Calculated properties

Nb2RuFe (space group P4/mmm, no. 123) by DFT (r2SCAN) (remark: doubtful: it includes the strain energy of another functional's geometry) => formation energy per atom -0.1 eV/atom
Li2SrSnS4 (space group I-42m, no. 121), at 3 GPa by HSE06@PBE => computed E_g (direct) 3.589 eV; vs experiment: Li2SrSnS4 (I-42m) at ambient pressure: band gap 3.1 eV (powder, optical absorption edge)
La2CrO4 (space group I4/mmm, no. 139) by vdW-DF2 (remark: doubtful: it includes the strain energy of another functional's geometry) => formation energy per atom -3.1 eV/atom
BaSrOSe (space group P4/mmm, no. 123), at 2 GPa by DFT-PBEsol => V/N 26 Å³/atom